Computed values

Formula	Symmetry	System	Functional	Remark	Atomic volume [Å³ per atom]	measured
BaCaCu8P4	C2/m	-	DFT-PBEsol	-	16	-
MnIn3Mg2S8	R-3m	-	DFT-r2SCAN	-	22	-
MoTi2Ge2Si4	C222	-1.5% isotropic strain within the (100) plane	DFT-PBEsol	-	14	-
V2PSe2	R-3m	-	rev-vdW-DF2	-	17	-
ZnCuRuMg	Pmmm	+3.6% isotropic strain within the (001) plane	DFT (LDA)	-	14	-
NbNi2	Fd-3m	-	DFT (LDA)	-	12	-
Cu3AgMo2Al2	P4mm	-	DFT-r2SCAN	-	14	-
HfSn2S2Se4	Cm	+1.6% uniaxial strain along [010]	HSE06+D3	-	26	-
KScBi2O6	R3	R3 order with 38% unlike pairs	DFT-r2SCAN	-	15	-
Al5Mn2Mo	I4/mmm	-	DFT-r2SCAN	-	14	-
GaInAl2Se2S2	Cm	Cm ordering, 0% unlike pairs	r2SCAN+D3(BJ)	doubtful: it relaxed to a cell whose proportions differ from the given one's by over 8%	24	-
MgB2GeO6	R-3	-	DFT-r2SCAN	-	9	-
CaSrBa2P2O	Cmcm	-	MS-PBEl	-	28	-
Co3MnLa2As4	P-4m2	-	SevenNet-0 (machine-learned potential)	-	17	-
1T-PdSe2	P-3m1	+2% uniaxial strain along [1-100]	DFT-HSE06	-	20	unstrained PdSe2 (Pbca): volume = 21.20 Å³/atom (diffraction)
URhSi5	P4/mmm	-	DFT-HSE06	-	16	-